Formula & Symmetry & Case & experimental value & Theory & Remark & Result \\
\hline
intermetallic Nb$_{3}$Ru$_{2}$Mo$_{2}$ & R-3m, rhombohedral & - & - & HSE06 & - & density of states within about 0.2 eV of the Fermi level 0.611 states/eV per atom; shear modulus (Hill average) 106.4 GPa; Young's modulus (Hill average) 279.7 GPa; elastic constant C11 387.9 GPa; elastic constant C12 180.9 GPa; elastic constant C13 185.6 GPa \\
LaMnGe & P4/nmm & +2% uniaxial strain along [001] & unstrained LaMnGe (P4/nmm): ordered moment 2.41 μB (for Mn, 280 K, neutron powder diffraction) & WC & - & density of states within about 0.2 eV of the Fermi level 0.774 states/eV per atom; spin polarisation near the Fermi level -70.48 %; largest spin moment on one atom 1.969 μB \\
ZrNbGaC (zirconium niobium gallium carbide) & P-6m2, hexagonal & - & - & HSEsol & - & density of states within about 0.2 eV of the Fermi level 0.261 states/eV per atom \\
Ca2Ir4ZnSn3 & P-4m2 & - & - & PBEsol & - & density of states within about 0.2 eV of the Fermi level 0.433 states/eV per atom; shear modulus (Hill average) 25.83 GPa; Young's modulus (Hill average) 72.32 GPa; elastic constant C11 140.4 GPa; elastic constant C12 92.02 GPa; elastic constant C13 122.4 GPa \\
intermetallic VMnFeMg & F-43m, cubic & - & - & PBEsol & doubtful & density of states within about 0.2 eV of the Fermi level 0.887 states/eV per atom; mean Fermi velocity 2.001 10⁵ m/s; spin polarisation near the Fermi level -80.95 %; shear modulus (Hill average) 66.26 GPa; Young's modulus (Hill average) 172.5 GPa; elastic constant C11 222.1 GPa \\
Sn3S4Te2 & P3m1 & - & - & SCAN+rVV10 & - & density of states within about 0.2 eV of the Fermi level 0.257 states/eV per atom \\
CmPt2 & Fd-3m & at 6 GPa & - & HSE06 & - & density of states within about 0.2 eV of the Fermi level 0.310 states/eV per atom; spin polarisation near the Fermi level 27.61 %; largest spin moment on one atom 6.930 μB \\
intermetallic Mo$_{3}$Rh$_{4}$Ir & Cmm2, orthorhombic & - & - & vdW-DF-cx & - & density of states within about 0.2 eV of the Fermi level 0.965 states/eV per atom \\
Ni4Cu3Zn & I4/mmm & -2.4% biaxial strain in the (100) plane & - & LAK & doubtful: the average over energy may be far from the value at the Fermi level itself, and can even change the other way & density of states within about 0.2 eV of the Fermi level 1.090 states/eV per atom \\
IrGe (iridium germanide) & Pnma, orthorhombic & under +5.4% shear between [100] and [001] & - & LDA & - & density of states within about 0.2 eV of the Fermi level 0.532 states/eV per atom \\
Br3 Cl1 I2 Rb2 W1 & Fmm2, orthorhombic & [100] axis strained uniaxially by -0.5% & - & r2SCAN+SOC & - & density of states within about 0.2 eV of the Fermi level 0.945 states/eV per atom \\
intermetallic Ba$_{2}$LiAg$_{3}$Sn$_{4}$ & P-4m2, tetragonal & - & - & BEEF-vdW & - & density of states within about 0.2 eV of the Fermi level 0.598 states/eV per atom \\
silicon carbide & P-4m2, tetragonal & (001) plane strained biaxially by -1% & - & BLYP & - & density of states within about 0.2 eV of the Fermi level 0.253 states/eV per atom \\
YLuSi$_{2}$ (yttrium lutetium silicide) & Amm2, orthorhombic & - & - & LDA & - & density of states within about 0.2 eV of the Fermi level 0.515 states/eV per atom; mean Fermi velocity 4.515 10⁵ m/s \\
Ge1 Pt1 Ru3 Si2 Zr2 & Amm2, orthorhombic & - & - & PBEsol & doubtful: the average over energy may be far from the value at the Fermi level itself, and can even change the other way & density of states within about 0.2 eV of the Fermi level 0.598 states/eV per atom \\
intermetallic Mg$_{5}$Zr$_{4}$ & I4/mmm, tetragonal & (110) plane strained biaxially by -2% & - & HSE06 & - & density of states within about 0.2 eV of the Fermi level 0.479 states/eV per atom; energy relative to the unstrained cell 5.856 meV/atom; mean in-plane stress, positive in tension -2.039 GPa \\